How well do first-principles methods describe alpha-LiAlH4?

Highest zone-center phonon (calculated without LO-TO splitting). Calculations give 1920 cm⁻¹ with r2SCAN. Experiment gives 1837 cm⁻¹ (Raman).

Formation energy. Calculations give -0.209 eV/atom with r2SCANh, -0.199 eV/atom with r2SCAN, -0.181 eV/atom with HSE06, -0.21 eV/atom with the RPA on formation and cohesion (on PBE's orbitals) and -0.2 eV/atom with r2SCAN+rVV10. In the lab it is -117 kJ/mol, or -0.202 eV/atom (formation enthalpy, monoclinic, 298.15 K), -116.3 kJ/mol, or -0.2009 eV/atom (formation enthalpy, 298.15 K), -116 kJ/mol, or -0.2 eV/atom (formation enthalpy) and -28.5 kcal/mol, or -0.206 eV/atom (formation enthalpy, 298 K).

Volume. Calculations give 10.96 Å³/atom with r2SCAN+rVV10, 11.28 Å³/atom with HSE06, 11.21 Å³/atom with r2SCANh and 11.22 Å³/atom with r2SCAN. In the lab it is 11.47 Å³/atom (diffraction).

Cohesive energy. Calculations give 2.65 eV/atom with r2SCAN+rVV10, 2.62 eV/atom with r2SCAN and 2.57 eV/atom with the RPA on formation and cohesion (on PBE's orbitals). In the lab it is 1472.7 kJ/mol, or 2.5439 eV per atom (298.15 K, atomisation enthalpy at 298 K).

Density. Calculations give 0.96 g/cm³ with r2SCAN+rVV10, 0.94 g/cm³ with r2SCANh, 0.93 g/cm³ with HSE06 and 0.94 g/cm³ with r2SCAN. In the lab it is 0.917 g/cm³ (monoclinic), 0.9 g/cm³ (monoclinic) and 0.92 g/cm³ (monoclinic, 298 K).